- ZnO (zinc oxide), (11-20) surface plane, 6.6-Å-thick slab: HSE06@PBE electron affinity 4.5 eV [experiment: electron affinity = 4.38 eV ((11-20) face)]
- CsLaCdN2 (Cmc21): PET-MAD-S 1.6 (machine-learned potential) (remark: without LO-TO splitting) top optical phonon 498 cm⁻¹
- In5P3As2 (11-20) surface (R3m), 6.3-Å-thick slab: GGA-PBEsol calculated smallest direct gap 0.744 eV [experiment: In5P3As2 (alloy, F-43m): band gap = 0.93 eV (film, 4 K, photoluminescence)]
- HfVN2 (001) surface (Pmmn), 15.3-Å-thick slab: GGA-PBE surface energy 2.3 J/m²